Simulation summary

rhombohedral Co3 Y2 Zn1 in R-3m; r²SCAN (remark: doubtful: it relaxed to a cell whose proportions differ from the given one's by over 8%); formation enthalpy: -0.18 eV/atom
LiLaNCl in R3m; GGA-PBEsol; formation enthalpy: -1.56 eV/atom
orthorhombic Al2 In3 P5 in Imm2; PBEsol+D3(BJ) (remark: doubtful: it includes the strain energy of another functional's geometry); formation enthalpy: -0.29 eV/atom
cubic Cl6 Co1 Cs2 in Fm-3m; HSE (remark: doubtful: the run may have ended in a false, metastable or unconverged electronic or spin state); formation enthalpy: -1.25 eV/atom
monoclinic Ag1 Al6 in C2/m; HSE; formation enthalpy: 0.01 eV/atom
tetragonal Ba3 Sr1 in P4/mmm; HSE (remark: doubtful: it includes the strain energy of another functional's geometry); formation enthalpy: 0.01 eV/atom
tetragonal Al2 Hf1 Ti1 in P4/mmm; optB88-vdW; formation enthalpy: -0.38 eV/atom
orthorhombic Au3 In1 in Pmm2; GGA-PBEsol; formation enthalpy: -0.11 eV/atom
rhombohedral Mn2 O8 Sr3 in R-3m; HSE; formation enthalpy: -2.19 eV/atom
Zr2InN in R-3m; PET-OMAD-S (machine-learned potential); formation enthalpy: -1.23 eV/atom
tetragonal Ag2 Ge1 Si1 Sr1 in I4mm; MS-PBEl (remark: doubtful: it includes the strain energy of another functional's geometry); formation enthalpy: -0.32 eV/atom
rhombohedral Al2 Ga3 In2 P7 in R3m; r²SCAN; formation enthalpy: -0.52 eV/atom
rhombohedral C1 Ge3 Sn6 in R3m; GGA-PBEsol; formation enthalpy: 0.35 eV/atom
cubic Ag5 Ca1 in F-43m; DFT-LDA (remark: doubtful: it includes the strain energy of another functional's geometry); formation enthalpy: -0.14 eV/atom
orthorhombic Cu1 Ga1 Se1 Te1 in I2_12_12_1; SevenNet-l3i5 (machine-learned potential); formation enthalpy: -0.37 eV/atom
monoclinic O8 P2 Sr1 Zr1 in C2/m; SOGGA (remark: doubtful: it includes the strain energy of another functional's geometry); formation enthalpy: -2.87 eV/atom
tetragonal Pb4 S1 Se2 Te1 in P4mm; r²SCAN; formation enthalpy: -0.61 eV/atom
monoclinic Mg1 Na2 S4 Zr1 in P2/m; SevenNet-l3i5 (machine-learned potential); formation enthalpy: -1.44 eV/atom
trigonal As2 Se3 in P-3m1; DFT-LDA; formation enthalpy: -0.12 eV/atom [expt.: As2 Se3 (P21/c): formation enthalpy = -86.11 kJ/mol (powder, 298.15 K, fluorine combustion calorimetry)]
rhombohedral Ag1 La1 Te2 in R-3m; HSE (remark: doubtful: it includes the strain energy of another functional's geometry); formation enthalpy: -1.15 eV/atom
tetragonal As1 Ca2 Cs1 Rb1 Sb1 in P4mm; DFT-LDA (remark: doubtful: it includes the strain energy of another functional's geometry); formation enthalpy: -0.87 eV/atom
orthorhombic La1 O1 in Fddd; r²SCAN; formation enthalpy: -3.04 eV/atom
tetragonal Bi1 Ti1 Zn1 in I4/mmm; r²SCAN; formation enthalpy: -0.21 eV/atom
monoclinic As1 Na6 P1 S8 in Pm; r2SCAN+D3(BJ)-ATM (remark: doubtful: it includes the strain energy of another functional's geometry); formation enthalpy: -0.99 eV/atom